[DFT (PBEsol)] Ta3Ru4Zn in R-3m: C33 = 419.4 GPa, C44 = 94.82 GPa, Poisson's ratio from the Hill-averaged bulk and shear moduli = 0.326, aggregate compressional wave velocity VP = 5.327 km/s, S-wave velocity of the polycrystalline material = 2.709 km/s, Debye temperature ΘD from the average sound velocity = 367.6 K
[r2SCAN meta-GGA] NaSrHgBi in F-43m, -3% biaxial strain in the (001) plane: theoretical E_gap = 0.6 eV
[rev-vdW-DF2] SnS in Imm2, #44: volume = 27 Å³ per atom; vs expt.: SnS (Pnma): volume 24.19 Å³/atom (diffraction)
[MACE-MPA-0 (machine-learned potential)] YPt2B2 in Fddd, #70 (remark: doubtful: it relaxed to a cell whose proportions differ from the given one's by over 8%): wavenumber of the lowest-lying optical phonon at the Brillouin zone centre (negative if imaginary) = 51.68 1/cm
[DFT (PBEsol)] L21 TiFe2Si, on the lattice of TiFe2Ge: VRH shear modulus G = 137.3 GPa, Hill Young's modulus EH = 337.0 GPa, C11 = 402.5 GPa, C12 = 106.9 GPa, C44 = 130.8 GPa
[r²SCAN+rVV10] NbCo6Ti5 in Cmmm, #65: volume = 13 Å³ per atom
[PET-MAD-S 1.6 (machine-learned potential)] Sr2Mg5Si3 in P4mm, #99 (remark: without LO-TO splitting): highest optical phonon frequency at Γ = 371 1/cm
[DFT (PBEsol)] Cd2PtSSe2 in P-3m1, #164: ΔEf = -0.3 eV atom⁻¹
[TASK] MgS in R3m, #160: direction-averaged hole mass mh (harmonic mean) = 0.891 mₑ
[r2SCAN meta-GGA] SrZn2YTe4 in P2/m: average of the 6 shortest interatomic distances from the Zn site = 3.018 Å
[DFT (PBEsol)] SbTeO in I4/mmm, #139 (remark: without LO-TO splitting): highest optical phonon frequency at Γ = 335 1/cm
[BEEF-vdW] V3Al in Pm-3n, #223, +1% biaxial strain in the (001) plane: D(E) averaged from about 0.2 eV below to about 0.2 eV above EF = 1.796 states/eV per atom, average in-plane stress (σxx + σyy)/2 (tensile > 0) = 0.297 GPa
[HSE06 hybrid DFT] Zn2MgWO6 in P21/c, #14: theoretical E_gap = 4.1 eV
[r2SCAN meta-GGA] Ba2SrMgS4 in P2/m, #10: bulk modulus K = 51 GPa
[r²SCAN-L] layered perovskite Sr2MoO4: D(E) averaged from about 0.2 eV below to about 0.2 eV above EF = 0.372 states/eV per atom
[DFT (PBEsol)] RhCo4Ga5 in P4/mmm, #123, -1% uniaxial strain along [001]: magnetic moment = 0.1 μB per atom
[r2SCAN meta-GGA] MoNi9As2 in P4/mmm, #123: volume = 11 Å³ per atom
[DFT-LDA] TiCo2Ni in I-4m2, #119 (remark: doubtful: it includes the strain energy of another functional's geometry): ΔEf = -0.3 eV atom⁻¹
[r2SCAN meta-GGA] ordered Mg0.5Zn0.5GaAlO4 in Imm2, #44, -1.5% biaxial strain in the (001) plane: CBM effective mass = 0.33 mₑ
[DFT (PBEsol)] willemite-type Zn2GeO4, -2% uniaxial strain along [0001]: theoretical Eg (direct) = 2.060 eV; vs expt.: unstrained Zn2GeO4 (R-3): band gap 4.68 eV
[PET-MAD-S 1.6 (machine-learned potential)] VWGe4 in C2/m, #12, -0.8% biaxial strain in the (100) plane: total energy per atom referenced to zero strain = 2.028 meV atom⁻¹, average in-plane stress (σxx + σyy)/2 (tensile > 0) = -2.773 GPa
[r2SCAN meta-GGA] CaFeCoSiGe in P4mm, #99: ΔEf = -0.4 eV atom⁻¹
[DFT (PBEsol)] ordered Mg1.5Zn0.5PbS2Se in P1, #1, on the lattice of Mg3ZnCd2S4Se2: CBM effective mass = 0.78 mₑ
[WC] Ta2Cu in Fmmm, #69: D(E) averaged from about 0.2 eV below to about 0.2 eV above EF = 0.730 states/eV per atom, average electron speed at the Fermi level = 4.790 10⁵ m/s